Simulation summary

crystal & space group & case & method & electron affinity [eV] & experimental value \\
\hline
zinc-blende ZnSe & F-43m & (110) surface, 6.0 Å film & GGA-PBE & 3.51 & electron affinity = 4.12 eV ((110) face, photoemission ionisation energy minus band gap) \\
MgGeN2 & R-3m & (11-20) surface, 7.4 Å film & GGA-PBE & 3.94 & - \\